First-principles data

compound  space group  functional  average volume per atom [A^3/atom]  experimental value
ZrHf2SiSe8  Amm2, #38  PBE+D3(BJ)  24.7  -
rock-salt ScP  Fm-3m  SevenNet-0 (machine-learned potential)  18.8  volume = 18.74 Å³/atom (diffraction)